{"compound": "K3Au2Br", "space_group": "P4/mmm", "method": "hybrid DFT (HSE06)", "remark": "doubtful: it includes the strain energy of another functional's geometry", "ΔEf [eV/atom]": -0.75}
{"compound": "CoPt2Ni", "space_group": "P4/mmm", "method": "DFT (LDA)", "net magnetic moment μ [Bohr magnetons per atom]": 0.80}
{"compound": "Ba2CrSbO6", "space_group": "Fm-3m", "system": "under biaxial strain of +0.75% in the (111) plane", "method": "PET-OMat-S (machine-learned potential)", "remark": "without LO-TO splitting", "highest Γ-point phonon frequency [cm⁻¹]": 700}
{"compound": "GaN", "system": "strained +2.25% in shear between [1-100] and [11-20]", "observed": "unstrained GaN (P63mc): highest zone-centre phonon = 692 cm⁻¹ (300 K, inelastic x-ray scattering)", "method": "DFT (LDA)", "remark": "without LO-TO splitting", "highest Γ-point phonon frequency [cm⁻¹]": 697}